Computed values

Crystal  Symmetry  Case  Theory  Remark  V/N [Å^3/atom]  experimental value
SrTi(AsO4)2  C2/m  -  r²SCAN  -  14  -
1T-silicon ditelluride  -  -  r2SCAN+rVV10  -  28  -
CuGaS0.208Te1.792  I-42d  configurationally random alloy  r2SCAN+rVV10  -  26  -
RhSeI  P21/m  -  r2SCAN+rVV10  -  26  -
ordered HgTe0.25S0.75  Pmn21  -  r2SCAN+rVV10  -  28  -
orthorhombic indium tungstate  -  -  r²SCAN  -  19  volume = 18.38 Å³/atom (diffraction)
C9H6O8Pb2  P-1  -  r2SCAN+rVV10  -  11  -
Sr2V0.75Mn0.25O4  I4/mmm  configurationally random alloy  r2SCAN+U  -  13  -
GeSe0.067Te0.933  R3m  configurationally random alloy  r2SCAN+rVV10  -  27  -
Fe0.375Pb0.625S  Fm-3m  configurationally random alloy  r2SCAN+rVV10  The cell didn't keep the structure that is given, since its atoms moved up to 1.3 Å from their sites and it was strained by 6%, so its values are those of a distorted form  23  -
orthorhombic calcium metagermanate perovskite  -  -  r²SCAN  -  10  volume = 10.32 Å³/atom (diffraction)
Ag3B5O9  P212121  -  r²SCAN  -  10  volume = 10.33 Å³/atom (293 K, diffraction)
CoNbTe2  Cmce  -  r2SCAN+rVV10  -  23  volume = 22.05 Å³/atom (diffraction)
ordered Mg0.5Zn0.5Se  Pmn21  -  r2SCAN+rVV10  -  24  -
hafnium sulfide (Hf2S3)  Cc  -  r²SCAN  -  20  -
Re0.5Ru0.5  P63/mmc  configurationally random alloy  r²SCAN  -  14  -
Ga0.133Bi1.867Te3  R-3m  configurationally random alloy  r2SCAN+rVV10  -  35  -
Hf2Si0.5Ni0.5  I4/mcm  configurationally random alloy  r²SCAN  -  18  -
Co2MnGe0.75Ga0.25  Fm-3m  configurationally random alloy  r²SCAN  -  11  -
Au0.746Pd0.254  Fm-3m  configurationally random alloy  r²SCAN  -  17  -
calcium niobium oxide (Ca6NbO8)  Fm-3m  -  r²SCAN  -  14  -
potassium lanthanum chloride (KLa2Cl7)  Cmmm  -  r2SCAN+rVV10  -  34  -
Ti3.75Hf1.25Si4  P41212  configurationally random alloy  r²SCAN  -  16  -
Mo0.25Nb0.75Se2  P63/mmc  random alloy  r2SCAN+rVV10  -  22  -